Simulation summary

DFT (PBE) predicts that InZr2S3 [No. 164] has a ΔH_f of -1.3 eV/atom.
PBE+U predicts that CrBaO2 [No. 123] (-2% isotropic strain within the (001) plane) has a largest local spin magnetic moment μ_spin of 3.392 μ_B.
PBE+D3(BJ) predicts that ordered Ga0.25Al0.75N [No. 6] (-3% axial strain along [100] at fixed cross-section) has a hole effective mass (harmonic mean over directions) of 0.650 m₀.
DFT (r2SCAN) predicts that TiS [No. 194] (+2.25% isotropic strain within the (0001) plane) has a calculated E_g of 0.0 eV.
MACE-MPA-0 (machine-learned potential) gives Mg4GeSnO8 [P3m1] (remark: without LO-TO splitting) a top zone-centre optical mode of 709 1/cm.
DFT (PBEsol) predicts that GaAl3PSb2As [Pm] has a hole effective mass (harmonic mean over directions) of 0.224 m₀.
GW (G₀W₀@PBE) gives LuLaO3 [No. 156] (remark: doubtful: the result may have an error that comes from the set-up or the analysis) a calculated E_g of 4.3 eV. Experiment gives LuLaO3 (Pnma) an optical gap of 5.6 eV (at an unstated temperature, on a single crystal).
SevenNet-0 (machine-learned potential) predicts that Pb2HfTiO6 [P4mm] (at 10 GPa) has a volume of 13 Å3/atom.
DFT (PBEsol) gives ordered BaHf0.5Zr0.5O3 [No. 225] a ΔH_f of -3.4 eV/atom.
optB88-vdW gives ZnBeSeTe [No. 156] a hole effective mass (harmonic mean over directions) of 0.333 m₀, an isotropic shear modulus μ (Hill approximation) of 31.12 GPa, a Hill-averaged Young's modulus of 78.95 GPa, an elastic constant C11 of 97.58 GPa and an elastic constant C12 of 35.96 GPa.
DFT (PBEsol) gives Cd2Ni3Co3N2 [No. 115] a volume of 11 Å3/atom.
PET-OMat-S (machine-learned potential) predicts that PrCuO2 [R-3m] (-1% uniaxial strain along [1-100]) has a volume of 18 Å3/atom. As measured, unstrained PrCuO2 (R-3m) has a volume of 17.34 Å³/atom (diffraction).
GFN1-xTB (tight binding) gives beta-Si3N4 [No. 176] (uniaxially strained by +1% along [11-20]) a volume of 11 Å3/atom. Measurements on unstrained Si3N4 (P63/m) find a volume of 10.39 Å³/atom (200 K, diffraction).
DFT (PBEsol) predicts that ordered Hf0.5Ti0.5NbN2 [No. 10] has a DOS within ~0.2 eV of E_F of 0.409 states/eV per atom.
optB88-vdW gives cubic perovskite SnPbO3 a volume of 14 Å3/atom. As measured, SnPbO3 (Fd-3m) has a volume of 15.39 Å³/atom (diffraction).
hybrid DFT (HSE06) predicts that W3ReSe8 [P-6m2] (+1.6% uniaxial strain along [11-20]) has a largest local spin magnetic moment μ_spin of 0.647 μ_B.
DFT (PBEsol) predicts that LuTe [P-6m2] has a ΔH_f of -1.1 eV/atom.
vdW-DF gives InNiAuMn [No. 216] a DOS within ~0.2 eV of E_F of 0.570 states/eV per atom, an average v_F of 5.751 10⁵ m/s, a near-E_F spin polarization of -31.26 % and a largest local spin magnetic moment μ_spin of 3.695 μ_B.
PBE+U gives NiIr2Ba3O9 [No. 194] a unit cell dimension a of 5.797 Å and a length of lattice vector c of 14.33 Å. In the lab, it shows a = 5.764, c = 14.308 Å (6-layer polytype, single crystal, 301 K, single-crystal X-ray diffraction).
DFT-LDA gives Cu3AsSe4 [I-42m] (at 3 GPa) a unit cell dimension a of 5.423 Å, a length of lattice vector c of 10.73 Å, a crystallographic density D_x of 6.122 g/cm^3, a mean distance to the closest neighbouring atom of 2.324 Å, a shortest As–neighbor distance in the first coordination shell of 2.425 Å and a largest As–ligand distance in the first coordination shell of 2.425 Å. As measured, Cu3AsSe4 (I-42m) at ambient pressure has a = 5.57, c = 10.957 Å (298 K) and a density of 5.61 g/cm³.
DFT (PBEsol) gives a 2D form of CrTe2 (remark: not the ground state) a net spin moment of 0.8 μB/atom.
MACE-MPA-0 (machine-learned potential) predicts that rock-salt VO [No. 225] (-1.5% isotropic strain within the (110) plane) has a volume of 11 Å3/atom. When unstrained VO (Fm-3m) is measured, the volume is 8.74 Å³/atom (diffraction).
DFT (PBE) predicts that ordered In0.5GaAl0.5O3 [No. 8] has a ΔH_f of -2.1 eV/atom.
DFT (PBEsol) gives TiS2 [No. 205] a calculated E_g of 0.0 eV. As measured, TiS2 (CdI2 type, P-3m1) has a band gap of 0.3 eV (single crystal).
PBE+D3(BJ) gives BeGeAs2 [P3m1] a DOS within ~0.2 eV of E_F of 0.063 states/eV per atom.
optB88-vdW predicts that CsAlSeTe [Fmmm] has a volume of 35 Å3/atom.
DFT-LDA gives InZn8Y2Na [No. 25] (+1.6% axial strain along [001] at fixed cross-section) a DOS within ~0.4 eV of E_F of 0.479 states/eV per atom.
SevenNet-0 (machine-learned potential) gives TiCaO2Te [No. 156] (applied [0001]–[1-100] shear of +4.5%) an energy relative to the unstrained structure of 3.522 meV atom⁻¹ and a shear stress τ of 1.524 GPa.
DFT (PBEsol) gives rock-salt CdS a K_0 of 87 GPa. In experiments on CdS (P63mc), the bulk modulus is 64.3 GPa.
DFT (PBEsol) gives a 2D form of NbAgCl6 (lattice parameters set to NaNbCl6 values) an ionization energy of 6.8 eV.
DFT (PBE) predicts that GaInO3 [No. 155] (remark: doubtful: it includes the strain energy of another functional's geometry) has a ΔH_f of -1.6 eV/atom.
PBE+rVV10L predicts that TaScLa2 [No. 25] (remark: doubtful: it includes the strain energy of another functional's geometry) has a ΔH_f of 0.5 eV/atom.